* NiAu<sub>4</sub>(110) (space group I4/m), 4.5 Å slab: mBEEF (remark: doubtful: the average over energy may be far from the value at the Fermi level itself, and can even change the other way) density of states within about 0.2 eV of the Fermi level 0.670 states/eV per atom
* B20 FeSi, Bi on the Si site (Bi<sub>Si</sub>), 1 out of 16: OFR2 (remark: doubtful: it includes the strain energy of another functional's geometry) substitution energy 5.08 eV
* CaFeCoC<sub>2</sub>(100) (space group I-4m2), 5.1 Å slab: PBEsol density of states within about 0.2 eV of the Fermi level 0.526 states/eV per atom
* ordered Ta<sub>0.125</sub>Nb<sub>0.875</sub>(100) (space group I4/mmm), 4.6 Å slab: HSE06 (remark: doubtful: it includes the strain energy of another functional's geometry) surface energy 2.34 J/m²
* Sr<sub>4</sub>Cu<sub>2</sub>Al<sub>3</sub>(110) (space group C2/m), 11.7 Å slab: BEEF-vdW density of states within about 0.2 eV of the Fermi level 0.697 states/eV per atom
* WAs<sub>2</sub> (space group C2/m), Sb on the As site (Sb<sub>As</sub>) (8-fold site), 1 out of 24: r2SCAN-L (remark: doubtful: it includes the strain energy of another functional's geometry) substitution energy 0.64 eV
* Sc<sub>4</sub>Pt<sub>2</sub>PdAg (space group R-3m), Zr on the Sc site (Zr<sub>Sc</sub>) (8-fold site), 1 out of 16: PBEsol substitution energy 0.63 eV
* LaPd2GeSb (space group P4/nmm), (110) surface, 6.7 Å film: HSE06 (remark: doubtful: it includes the strain energy of another functional's geometry) surface energy 1.18 J/m²
* Mn<sub>2</sub>NiAl<sub>3</sub>(110) (space group P4/mmm), 7.8 Å slab: r2SCAN net magnetic moment 1.09 μB per atom
* TaPt6Ga (space group P4/mmm), neutral Ta-on-Ga antisite, 32-atom cell, from the pure elements: PBEsol formation energy 0.08 eV
* K2NaFeO3 (space group Cmme): AM05 largest spin moment on one atom 3.534 μB
* PdPtSi<sub>4</sub> (space group Fdd2): HSE06 formation energy -0.39 eV per atom
* Sn<sub>3</sub>Ge<sub>3</sub>Si<sub>8</sub> (space group P1), neutral Ge antisite on the Si site (Ge<sub>Si</sub>) (site 2 of 8), relative to the pure elements, supercell of 42 atoms: HSE06 (remark: doubtful: it includes the strain energy of another functional's geometry) formation energy -0.06 eV
* Sn3PbSSe2Te (space group I4/mmm): HSE06 (remark: doubtful: it includes the strain energy of another functional's geometry) formation energy -0.37 eV per atom
* Sr<sub>2</sub>Pd<sub>6</sub>Ga (space group C2/m): HSE06 formation energy -0.74 eV per atom
* Hg3Zn5S4Te4 (space group Pm), Cl substituting for Te (site 4 of 4), 1 in 8: PBEsol+D3(BJ) calculated gap between filled and empty levels 0.000 eV
* Sr<sub>2</sub>AlNbO<sub>6</sub> (space group Fm-3m), Se on the Al site (Se<sub>Al</sub>), 1 out of 4: optB88-vdW (remark: doubtful) net spin moment of the cell 0.261 μB, largest spin moment on one atom 0.079 μB
* BaMg<sub>2</sub>P<sub>2</sub>O<sub>8</sub> (space group R-3): r2SCAN calculated widest gap near the Fermi level 6.407 eV, calculated gap between filled and empty levels 6.407 eV
* Zn3GaAlN4 (space group Cc): r2SCAN+D3(BJ) formation energy -0.43 eV per atom
* LaRh2P2 (space group P4/nmm), (100) surface, 8.3 Å film: vdW-DF3-opt2 density of states within about 0.2 eV of the Fermi level 0.433 states/eV per atom
* Ti3VN4 (space group Pm-3m): SevenNet-l3i5 (machine-learned potential) formation energy -1.55 eV per atom
* ScIn<sub>3</sub>GaN<sub>5</sub>(11-20) (space group R3m), 6.9 Å slab: AM05 electron affinity 3.64 eV
* honeycomb Li<sub>2</sub>IrO<sub>3</sub>: AM05 calculated widest gap near the Fermi level 1.338 eV, calculated gap between filled and empty levels 0.234 eV [experimental value: band gap 0.34 eV (optical conductivity onset)]
* Au<sub>9</sub>Sn(100) (space group C2/m), 14.0 Å slab: PBEsol (remark: doubtful) density of states within about 0.2 eV of the Fermi level 0.299 states/eV per atom